First-principles data

r²SCAN+rVV10 predicts that 2H-WSe2 (P63/mmc) has an average volume per atom of 20.7 A^3/atom. In experiments on it, the volume is 20.26 Å³/atom (diffraction).
DFT-HSE06 gives FeVO3 (R32) a largest site-resolved magnetic moment of 3.96 Bohr magnetons and a magnetic polarization J of 0.00 T. Measurements on FeVO3 (phase not stated) find a saturation moment per atom of 0.03 μB (4.2 K, at 11 kG, weak net moment, vibrating coil magnetometer).
a learned potential gives LiPtSb (P63/mmc) a ΔE from this crystal to the lowest-energy alternative found by structure search (both optimized with a machine-learned interatomic potential) of -56 meV atom⁻¹.
r²SCAN+U+rVV10 predicts that Y2BiNiO6 (P21/c) has a magnetic moment of 0.00 μ_B/atom.